1. GaAl₂N₃ in P3m1, uniaxial [0001] strain of -3%: DFT (PBEsol) volume 10.6 Å³ per atom
2. LaFI2 in P63/mmc: HSE06+D3 (remark: without LO-TO splitting) highest zone-center phonon 256 cm⁻¹
3. BaK₂SnS₂Se₂ in C2: PET-OMAD-S (machine-learned potential) volume 33.1 Å³ per atom
4. In₂AlBAs₄ in Amm2: r2SCAN meta-GGA volume 23.0 Å³ per atom
5. Cu in Fm-3m: DFT-LDA density of states within about 0.2 eV of the Fermi level 0.286 states/eV per atom, mean Fermi velocity 11.21 10⁵ m/s, Drude plasma energy (mean over directions) 9.331 eV, resistivity times mean free path, ρλ (mean over directions) 6.366 10⁻¹⁶ Ω m²; vs observed: plasma energy = 9.3 eV (optical constants)
6. D022 VPd3 in I4/mmm, -2% biaxial strain in the (001) plane: HISS (remark: doubtful) volume 14.8 Å³ per atom; vs observed: unstrained VPd3 (I4/mmm): volume = 14.34 Å³/atom (diffraction)
7. NaHf₂N₃ in P3̄m1, biaxially strained by +1% in the (0001) plane: vdW-DF3-opt2 volume 12.8 Å³ per atom
8. PtRhIn2 in P4/mmm: DFT-LDA formation energy -0.41 eV per atom
9. VNi2Ag in P4/mmm: r2SCAN+rVV10 (remark: doubtful) mean Fermi velocity 3.045 10⁵ m/s
10. rhombohedral perovskite potassium niobate: DFT (PBEsol) volume 12.8 Å³ per atom; vs observed: KNbO3 (P4mm): volume = 12.98 Å³/atom (diffraction)
11. CsHSe in R3m: RPA@r2SCAN (remark: doubtful: it includes the strain energy of another functional's geometry) formation energy -0.86 eV per atom; vs observed: CsHSe (Pm-3m): formation enthalpy = -36.7 kcal/mol (298 K)
12. HfZrNbTe₆ in P3m1: r2SCAN+rVV10 lowest optical phonon at the zone centre (negative if imaginary) 19.75 cm⁻¹
13. MnHgS₂ in Pmc2₁: DFT-LDA (remark: not the ground state) density of states within about 0.2 eV of the Fermi level 0.077 states/eV per atom, spin polarisation near the Fermi level 6.67 %, largest spin moment on one atom 4.188 μB
14. Al₂BP₃ in I4̄m2: B3LYP calculated smallest direct gap 2.550 eV
15. Sr₂CoZnO₂Se₂ in P3m1, under uniaxial strain of -1.5% in the [112̄0] direction, other dimensions fixed: r2SCAN meta-GGA (remark: not the ground state; without LO-TO splitting) highest zone-center phonon 635 cm⁻¹
16. aluminum arsenide, biaxially strained by -0.5% in the (111) plane: HSE06 hybrid DFT calculated band gap 2.09 eV; vs observed: unstrained AlAs (F-43m): band gap = 2.16 eV (approximate)
17. Na2AcYS4 in P2/m: PET-MAD-S 1.6 (machine-learned potential) (remark: without LO-TO splitting) highest zone-center phonon 284 cm⁻¹
18. SrPtGe₃ in Fmm2: optB86b-vdW density of states within about 0.4 eV of the Fermi level 0.327 states/eV per atom
19. stannite-type Cu₂HgGeS₄, biaxially strained by -0.5% in the (110) plane: r2SCAN meta-GGA energy relative to the unstrained cell 0.419 meV/atom, mean in-plane stress, positive in tension -0.680 GPa
20. TaMo₄W in Amm2: DFT (PBEsol) longitudinal speed of sound in a polycrystal 5.816 km/s, transverse speed of sound in a polycrystal 3.106 km/s, elastic Debye temperature 412.4 K
21. BaGe2 in P-3m1: MGGAC density of states within about 0.2 eV of the Fermi level 0.082 states/eV per atom
22. HfZrPtS6 in P3m1: HSEsol calculated band gap 1.16 eV
23. C40 chromium disilicide in P6₂22, biaxially strained by -1% in the (0001) plane: HSE06 hybrid DFT calculated smallest direct gap 1.673 eV, energy relative to the unstrained cell 3.621 meV/atom, mean in-plane stress, positive in tension -5.125 GPa; vs observed: unstrained CrSi2 (P6222): smallest direct gap = 0.67 eV (optical absorption)
24. Hf₂MoC₃ in C2/m: MACE-MPA-0 (machine-learned potential) highest zone-centre vibration of the computed cell 676.7 cm⁻¹